Calculated properties

## ordered Cd₀.₅Zn₀.₅Se (R3m), (112̄0)-oriented surface, 8.3 Å thick layer
PBEsol results
mean distance to the nearest neighbour: 2.452 Å
distance between the film's outermost nuclei: 6.930 Å
shortest distance between two atoms: 2.386 Å

## PtSiV₆ (Pm3̄), neutral platinum monovacancy, 32-atom simulation cell, with respect to the elemental phases
PBE results
formation energy: 4.54 eV

## 3C-AlN, neutral nitrogen monovacancy, supercell size: 32 atoms
PBE results
remark: doubtful: the moment doesn't fit the electron count, so bands are partly filled on this k-mesh
net spin moment of the cell: 0.718 μB
largest spin moment on one atom: 0.016 μB

## ordered Hf₀.₇₅Zr₀.₂₅O₂ (Pmm2), yttrium substitutional on hafnium (site 1 of 2), 1 of 6 replaced
PBE results
remark: doubtful: the moment doesn't fit the electron count, so bands are partly filled on this k-mesh
net spin moment of the cell: 0.664 μB
largest spin moment on one atom: 0.077 μB

## AgAuCl₃Cs₂I₃ (Fmm2)
LDA results
hole mass (harmonic mean over directions): 1.114 m_e

## Al₄CuIr (I422), (100)-oriented surface, 12.1 Å thick layer
PBEsol results
density of states within about 0.2 eV of the Fermi level: 0.395 states/eV per atom

## Bi2GaSbTe6 (Cm)
MACE-MPA-0 (machine-learned potential) results
shear modulus (Hill average): 7.38 GPa
Young's modulus (Hill average): 19.83 GPa
highest zone-centre vibration of the computed cell: 139.0 cm⁻¹
Poisson's ratio (Hill average): 0.343
longitudinal speed of sound in a polycrystal: 2.143 km/s
transverse speed of sound in a polycrystal: 1.047 km/s

## rutile-type O₂Si, (001)-oriented surface, 5.4 Å thick layer
PBEsol results
surface energy: 1.29 J/m²
measured: O2Si (phase not stated): mean surface energy 0.3 J/m²

## rhombohedral Br₃Cr
LDA results
volume: 24.7 Å³ per atom
measured: volume 25.74 Å³/atom (diffraction)

## CdMgO₈Si₂Zn₂ (C2)
MACE-MPA-0+D3(BJ) (machine-learned potential) results
remark: doubtful: it relaxed to a cell whose proportions differ from the given one's by over 8%
shear modulus (Hill average): 31.71 GPa
Young's modulus (Hill average): 84.62 GPa
highest zone-centre vibration of the computed cell: 890.8 cm⁻¹
energy of mixing from CdZnSiO4 and MgZnSiO4 in the I212121 structure: 10.89 meV/atom
Poisson's ratio (Hill average): 0.334
longitudinal speed of sound in a polycrystal: 5.286 km/s

## NbVN2 (P-6m2), (11-20) surface, 8.6 Å film
PW91 results
work function: 4.08 eV

## MoSi₆W₂ (C2/m), (100)-oriented surface, 5.9 Å thick layer
PBEsol results
mean distance to the nearest neighbour: 2.428 Å
distance between the film's outermost nuclei: 5.401 Å
shortest distance between two atoms: 2.335 Å

## CoGe₃Hf₃Pd₂ (Amm2), (010)-oriented surface, 17.7 Å thick layer
r2SCAN results
surface energy: 2.11 J/m²

## HfMn₂ (P6₃/mmc)
PBEsol results
remark: doubtful: a missing or small moment may come from starting with too little spin, or none
density of states within about 0.4 eV of the Fermi level: 1.321 states/eV per atom

## Ge₂Si₉Sn (Cm)
PBEsol results
Vickers hardness (empirical estimate): 8.306 GPa
longitudinal speed of sound in a polycrystal: 6.854 km/s
transverse speed of sound in a polycrystal: 4.064 km/s
elastic Debye temperature: 482.1 K

## S₄SnZr (Imma)
PBEsol results
volume: 23.1 Å³ per atom

## O₃Sc₂ (R3̄c), (0001)-oriented surface, 7.2 Å thick layer
r2SCAN results
electron affinity: 3.32 eV

## Al₃As₂Sb (I4̄m2)
r2SCAN results
lattice constant a: 4.136 Å
lattice constant c: 17.51 Å

## Ir₃O₈Ru (Cmmm)
SevenNet-l3i5 (machine-learned potential) results
shear modulus (Hill average): 76.44 GPa
Young's modulus (Hill average): 208.5 GPa
Poisson's ratio (Hill average): 0.364
longitudinal speed of sound in a polycrystal: 5.927 km/s
transverse speed of sound in a polycrystal: 2.740 km/s
elastic Debye temperature: 413.8 K

## Sn4S5TeSe2 (Cm)
HSE06@PBE results
theoretical band gap: 0.52 eV

## CdI2-type I₂Mg, free-standing 2D crystal, 3L
HSE06@PBE results
theoretical smallest direct gap: 4.866 eV

## O₃Pb₂Sn (P2₁/m), neutral copper at an interstitial site, 24-atom simulation cell, with respect to the elemental phases
PBE results
remark: doubtful: it includes the strain energy of another functional's geometry
formation energy: 2.20 eV

## HfZr3S2Se4Te2, sheet
PBEsol results
remark: doubtful
work function: 5.10 eV

## Mo₂NbS₈W (P6̄m2), indium substitutional on molybdenum, 1 of 8 replaced
PBE+D3(BJ) results
density of states within about 0.4 eV of the Fermi level: 0.329 states/eV per atom

## AsGa₃Sb₂ (P3m1)
LDA results
theoretical band gap: 0.00 eV

## ScCd3, (0001) film, about 7 Å thick
PBEsol results
remark: doubtful
density of states within about 0.2 eV of the Fermi level: 0.564 states/eV per atom

## Br₃Cl₃Cs₂Ti (R3m), (112̄0)-oriented surface, 7.4 Å thick layer
HSE06 results
ionization potential: 7.29 eV

## O₅Ta₂ (Pmmn), (100)-oriented surface, 7.7 Å thick layer
PBEsol results
ionization potential: 6.47 eV

## alpha-quartz GeO₂, (0001)-oriented surface, 5.7 Å thick layer
HSE06@PBE results
ionization potential: 9.53 eV

## beta-N₄Si₃, (0001)-oriented surface, 7.3 Å thick layer
HSE06@PBE results
electron affinity: 3.34 eV
measured: N4Si3 (amorphous): electron affinity 2.1 eV

## orthorhombic N₂SiZn, (100)-oriented surface, 5.2 Å thick layer
LDA results
remark: doubtful: it includes the strain energy of another functional's geometry
surface energy: 2.25 J/m²

## β-BH₄Na (P4₂/nmc), neutral sodium monovacancy, 24-atom simulation cell, with respect to the elemental phases
PBEsol results
formation energy: 4.28 eV